cubic Fr2ScAgCl6 (Fm-3m) / DFT (r2SCAN) / computed E_gap 3.69 eV
monoclinic La2AgP2O (C2/m) / MACE-MPA-0 (machine-learned potential) / cell volume per atom 21.2 Å³ per atom
trigonal Sc6WSb2 (P31m), Y dopant on a Sc site (11-fold site), 1 out of 18 / DFT (r2SCAN) / substitution energy E_sub -0.23 eV
monoclinic ZnCdHg2S3Se (Pm) / Stillinger-Weber (force field) / transverse sound velocity vt of the polycrystalline aggregate 2.096 km s⁻¹ / Debye temperature from elastic constants 240.7 K
monoclinic Sr2ZnNAs (010) (P21/m), 6.0-Å-thick slab / DFT (r2SCAN) / EA 2.65 eV
orthorhombic CdHg2STe2 (Imm2), Sb dopant on a Hg site (next to 4 Te), 1 out of 10 / PET-OMat-S (machine-learned potential) / substitution energy E_sub 0.92 eV
L10 NiFe / hybrid DFT (HSE06) / DOS within ~0.4 eV of EF 0.520 states/eV per atom / DOS spin polarization near EF -63.23 % / maximum atom-resolved spin moment 3.257 μ_B; vs experimental value: NiFe (alloy, Fm-3m): ordered moment 2.6 μB (for Fe, neutron diffuse scattering)
monoclinic Bi5SbS3Te6 (Cm), 2D sheet, 1 layer thick / r2SCAN+D3(BJ)+SOC / cleavage energy 0.31 J/m²